compound, space group, case, functional, remark, formation energy per atom [eV/atom], experiment
BaMg₂F₆, P3̄m1, -, PET-MAD-S 1.6+D3(BJ) (machine-learned potential), -, -3.77, -
rhombohedral BaTiO₃, -, -, GGA-PBEsol, doubtful: it includes the strain energy of another functional's geometry, -3.17, "BaTiO3 (P4mm): formation enthalpy = -1660 kJ/mol (298 K, Barin's thermochemical tables)"
Sn₂PbS₃, P3̄m1, -, SevenNet-l3i5 (machine-learned potential), -, -0.45, -
Hf₃ZrO₈, P4̄3m, -, SevenNet-l3i5 (machine-learned potential), -, -3.43, -
ScAlO₃, R32, -, DFT-LDA, doubtful: it includes the strain energy of another functional's geometry, -3.56, -
InAg₃O₂, Pmma, -, revPBE, -, -0.16, -
PdPtNi6, Pmm2, spins ferromagnetic, DFT-LDA, doubtful: it includes the strain energy of another functional's geometry, 0.02, -
BaCaHf₂O₆, P4/mmm, -, GGA-PBE, doubtful: it includes the strain energy of another functional's geometry, -3.37, -